ordered Bi2Te2.5S0.5 [P-6m2]
functional: HSE06 with spin-orbit coupling
spin splitting at the conduction edge in HSE06: 14 meV
band gap with spin-orbit coupling in HSE06: 0.42 eV
spin splitting at the valence edge in HSE06: 22 meV
Rashba coefficient of the conduction edge in HSE06: 0.00 eV Å
excess of the least direct gap over the band gap with spin-orbit coupling in HSE06: 0.01 eV
valley splitting of the valence edge in HSE06: 0.000 meV

α-HC(NH2)2SnI3 [Amm2]
functional: HSE06 with spin-orbit coupling
share of the conduction edge's spins on one axis in HSE06: 99 %
spin splitting at the conduction edge in HSE06: 33 meV
split-off energy of the conduction edge in HSE06: 0.507 eV
band gap with spin-orbit coupling in HSE06: 0.42 eV
share of the valence edge's spins on one axis in HSE06: 62 %
spin splitting at the valence edge in HSE06: 0.000 meV

LiBe2BS4 [I-42m]
functional: a symmetry test for polarity (on r²SCAN's structure)
ideal switching field: 0.0 MV/cm

GeCl4 [P-43m]
functional: rev-vdW-DF2
volume: 29.7 Å³ per atom
lab value: GeCl4 (P21/c): volume = 29.76 Å³/atom (193 K, diffraction)

TlAlCl4 [I41/a]
functional: r2SCAN
net moment: 0.00 μB per atom

Ru2Rh [Cmcm]
functional: PBE
net moment: 0.00 μB per atom

ZnBe4S5 [Imm2], temperature: 300, bands: hse06, carriers: holes, doping: 19
functional: AMSET (r²SCAN's bands fitted to HSE06's, with spin-orbit coupling)
mobility of holes at 300 K by AMSET along the second-best axis: 69 cm²/(V s)
share of polar phonons in the pure crystal's scattering of holes at 300 K: 81 %
rate at which polar phonons scatter holes in the pure crystal at 300 K: 19.8 per ps
conductivity with 10¹⁹ holes per cm³ at 300 K by AMSET: 62 S/cm
Seebeck coefficient with 10¹⁹ holes per cm³ at 300 K by AMSET: 309 μV/K

Ac2BiPo [P4/mmm]
functional: isotropic Eliashberg theory in PBEsol
superconducting temperature by isotropic Eliashberg theory: 0.0 K

Li3TlCl6 [C2/m]
functional: r²SCAN+rVV10
net moment: 0.00 μB per atom

CaNiSi3 [I4mm]
functional: r2SCAN
resistivity at 300 K: 18.8 μΩ cm

Ti6Ru7Sb3 [P3m1]
functional: r2SCAN
volume: 16.4 Å³ per atom

CdGeN2 [I-42d]
functional: r2SCAN
net moment: 0.00 μB per atom

Ba2ZnN2 [I4/mmm]
functional: r2SCAN
electronic permittivity by r2SCAN: 6.44

Sc3RuC4 [Immm]
functional: r2SCAN
least plasma energy over polarisations: 1.74 eV
share of sunlight that a flat surface absorbs: 53 %
plasmonic quality −ε1/ε2 at 633 nm: 0.00
reflectance at 633 nm: 45 %
share of daylight that a film 10 nm thick passes: 28 %

BaIrGe3 [I4mm]
functional: phonons alone in r²SCAN, at 300 K
mean free path of electrons at 300 K in r2SCAN: 8.3 nm

Ac2Hf3O9 [Pmma]
functional: r2SCAN
net moment: 0.00 μB per atom

B2 NaCl [Pm-3m]
functional: r²SCAN+rVV10
calculated least direct gap: 5.48 eV
lab value: NaCl (rocksalt, Fm-3m): band gap = 8.4 eV (80 K, direct, Γ15(3/2)-Γ1 interband threshold, optical absorption)

ThSnH [Cmcm]
functional: isotropic Eliashberg theory in PBEsol
superconducting temperature by isotropic Eliashberg theory: 2.3 K

CaGa [Cmcm]
functional: r2SCAN
width of the hyperbolic range of photon energy: 0.70 eV
chroma C*: 6
lightness L*: 79
redness a*: 5
yellowness b*: 4
least plasma energy over polarisations: 2.35 eV

Cd3Ti4S8Cl6 [P-3]
functional: r²SCAN+D4
net moment: 0.00 μB per atom

LaNiGe [P213]
functional: PBEsol
mean linear thermal expansion at 300 K in the full quasi-harmonic approximation by PBEsol: 9.4 10⁻⁶/K
share of the other modes' expansion at 300 K that stiffening modes cancel, by PBEsol: 0.0 %

ordered Sr0.5Ca0.5O [I41/amd]
functional: r2SCAN
mean electron mass: 0.56 electron masses

BeGeF6 [R-3]
functional: r2SCAN
harmonic heat capacity per volume at 298 K by r2SCAN: 3.25 MJ/(m³·K)

BrF3 [Cmc21]
functional: r²SCAN+rVV10
density: 3.81 g/cm³
energy above competing phases: -27 meV/atom
cohesive energy: 1.99 eV/atom